Calculated properties

Compound, Symmetry, System, experiment, Method, Remark, Result
orthorhombic SnSiO4, "Pmma, #51", -, -, SevenNet-l3i5 (machine-learned potential), -, V/N 22.6 Å³ per atom
HfTe2I2, -, free-standing 2D crystal, -, PBEsol, -, enthalpy of formation -0.77 eV per atom
monoclinic CdHg2S3, "Cm, #8", -3% equibiaxial strain in (100), -, PBEsol, -, elastic strain energy 13.60 meV atom⁻¹; avg. in-plane stress (+ = tension) -2.756 GPa
face-centered cubic Pt, -, -, "shear modulus = 61 GPa (fcc), Young's modulus = 170 GPa (fcc), C11 = 347 GPa (fcc), C12 = 250.7 GPa (fcc, 298 K)", PBEsol, -, "near-Fermi-level density of states (DOS, window half-width ≈ 0.2 eV) 1.781 states/eV per atom; Fermi-surface average of v_F 4.321 10⁵ m/s; Hill shear modulus 79.04 GPa; Young's modulus (Voigt–Reuss–Hill average) 217.7 GPa; stiffness matrix element C11 375.8 GPa; stiffness matrix element C12 256.4 GPa"
rhombohedral Zn2HfGeO6, "R-3, #148", same cell size and shape as Zn2HfSnO6, -, HSE06@PBE, -, theoretical smallest valence-to-conduction band gap at the same k-point 4.151 eV
orthorhombic KLaZr2O6, "Pmm2, #25", -, -, r2SCAN, -, V/N 14.2 Å³ per atom
Ta2W2CN, P2/m, +0.75% uniaxial strain along [100], -, MACE-MPA-0 (machine-learned potential), -, elastic strain energy 0.684 meV atom⁻¹; uniaxial stress σ (positive in tension) 2.304 GPa
tetragonal SrN2, "I4/mmm, #139", -, -, r2SCAN, -, V/N 15.2 Å³ per atom
zircon-type YAsO4, "I41/amd, #141", -, -, HSE06@PBE, -, theoretical smallest valence-to-conduction band gap at the same k-point 5.618 eV
Te3O4, Pmmm, -, -, PBE+D3(BJ), -, lattice parameter along the a axis 5.491 Å; unit-cell edge length b 6.425 Å; lattice parameter c 8.555 Å; ρ_calc 4.917 g/cc; mean nearest-neighbour distance 2.086 Å; minimum first-shell coordination distance d_min of Te 1.996 Å
ZnHg3SeTe3, P4/mmm, -, -, PET-OMat-S (machine-learned potential), -, enthalpy of formation -0.02 eV per atom
cubic CsKSiF6, "F-43m, #216", +1.5% axial strain along [110] at fixed cross-section, -, HSE06@PBE, -, theoretical bandgap 9.35 eV
tetragonal Al5P3As2, "I-4m2, #119", -0.75% equibiaxial strain in (110), -, r2SCAN, -, lowest ω_opt(Γ) (< 0 if imaginary) 88.57 cm-1; mean high-frequency relative permittivity 7.649; zero-frequency electronic refractive index (directional average) 2.766
trigonal CsCu3S2, "P-3m1, #164", under uniaxial strain of -3% in the [1-100] direction, -, PBE, -, V/N 28.4 Å³ per atom
orthorhombic AgCu3O2, "Cmce, #64", -, -, PBE, -, theoretical bandgap 0.55 eV
trigonal YGa2Al3N6, "P3m1, #156", -, -, PBE, -, theoretical bandgap 2.09 eV
monoclinic Ni3Al4, "C2/m, #12", -, -, revPBE, -, "near-Fermi-level density of states (DOS, window half-width ≈ 0.2 eV) 0.498 states/eV per atom"
rhombohedral InSc2AlO6, "R3, #146", +1% equibiaxial strain in (0001), -, LAK, -, theoretical smallest valence-to-conduction band gap at the same k-point 4.523 eV
cubic Cu, "Fm-3m, #225", -0.8% equibiaxial strain in (001), "unstrained Cu (Fm-3m): volume = 11.49 Å³/atom (180 K, diffraction)", GFN1-xTB (tight binding), -, V/N 13.9 Å³ per atom
orthorhombic Al4PAs2Sb, "Pmm2, #25", -, -, PBE+D4, -, V/N 23.6 Å³ per atom
hexagonal Cd3B2Sn3C2, "P-6m2, #187", -, -, SCAN, doubtful: it includes the strain energy of another functional's geometry, enthalpy of formation 0.98 eV per atom
zinc-blende FeN, "F-43m, #216", -, volume = 9.99 Å³/atom (diffraction), PBE, -, V/N 9.4 Å³ per atom
monoclinic Ni3Cu5, "Cm, #8", +2.25% equibiaxial strain in (001), -, MACE-MPA-0 (machine-learned potential), -, elastic strain energy 6.502 meV atom⁻¹; avg. in-plane stress (+ = tension) 3.888 GPa
rhombohedral BiSbS3, "R3m, #160", -, -, r2SCAN+D3(BJ), -, stiffness matrix element C33 37.78 GPa; stiffness matrix element C44 17.42 GPa; Hill-averaged Poisson ratio 0.248